First-principles data

WC run on Zn3Pt2Sc in P6/mmm, (0001)-plane biaxial strain: +1%, cell clamped out of plane finished: theoretical band gap = 0.00 eV
BLYP+U run on TiKF5 in Immm finished: theoretical band gap = 4.28 eV
HSE06 hybrid DFT run on AgSrSi in P63/mmc finished: theoretical band gap = 0.00 eV
HSE06 hybrid DFT run on AlLu3C2F4 in Cm, in the Lu3ScC2F4 lattice finished: theoretical band gap = 2.21 eV
HSE06 hybrid DFT run on TlAgSe2 in R-3m, +1.2% biaxial strain parallel to (11-20) finished: theoretical band gap = 0.00 eV; vs lab value: unstrained TlAgSe2 (phase not stated): band gap = 0.72 eV
HSE06 hybrid DFT run on NbPdGa in P-6m2 finished: theoretical band gap = 0.00 eV
HSE06 hybrid DFT run on epsilon-Ti2N in P42/mnm, -1.5% uniaxial strain along [110] finished: theoretical band gap = 0.00 eV
HSE06 hybrid DFT run on SiGe in Pmma, +1.5% biaxial strain parallel to (010) finished: theoretical band gap = 0.83 eV; vs lab value: Si0.5Ge0.5 (alloy, amorphous): optical gap = 1.43 eV (film, hydrogenated a-Si,Ge:H, about 50 at.% Ge, magnetron sputtered, Tauc plot)
DFT (PBEsol) run on AlTlNAs in R3m finished: theoretical band gap = 0.00 eV
M06-SX run on NbLaO4 in P2/c finished: theoretical band gap = 5.56 eV; vs lab value: NbLaO4 (monoclinic fergusonite, C2/c): band gap = 4.35 eV (powder, UV-vis diffuse reflectance)
mBEEF run on Cd4SSeTe2 in R3m, +0.5% biaxial strain parallel to (0001) finished: theoretical band gap = 0.67 eV
r2SCANh run on Cs4IrO4 in C2/m finished: theoretical band gap = 1.84 eV
mBJ run on Mg3N2 in R-3c, -0.5% [0001] uniaxial strain finished: theoretical band gap = 2.52 eV; vs lab value: unstrained Mg3N2 (anti-bixbyite, Ia-3): band gap = 2.8 eV
r2SCAN meta-GGA run on TlCs3Cl4 in I4/mmm finished: theoretical band gap = 4.41 eV
WC run on antifluorite Rb2O finished: theoretical band gap = 1.53 eV
MS-PBEl run on RbBr3 in P-1, in the KBr3 lattice finished: theoretical band gap = 2.37 eV
HISS run on monoclinic WNiO4 (remark: not the ground state) finished: theoretical band gap = 4.51 eV; vs lab value: band gap = 2.97 eV (wolframite)
HSE06 hybrid DFT run on Si2I in R-3m finished: theoretical band gap = 1.11 eV
mBJ run on PtCs2S2 in Immm finished: theoretical band gap = 1.82 eV
r2SCAN meta-GGA run on PbAg2BeSe4 in I-4, in the BeAg2GeSe4 lattice finished: theoretical band gap = 0.30 eV
HSE12 run on BiSnSe3 in R-3 finished: theoretical band gap = 0.69 eV
AM05 run on Sn4PdCo2 in R-3m, +1.5% biaxial strain parallel to (0001) finished: theoretical band gap = 0.00 eV
r2SCAN-L run on Bi2AuGa in R3m, under 3 GPa finished: theoretical band gap = 0.00 eV
DD-r2SCANH run on rocksalt GaN finished: theoretical band gap = 2.14 eV; vs lab value: GaN (wurtzite, P63mc): band gap = 3.4 eV (at Γ)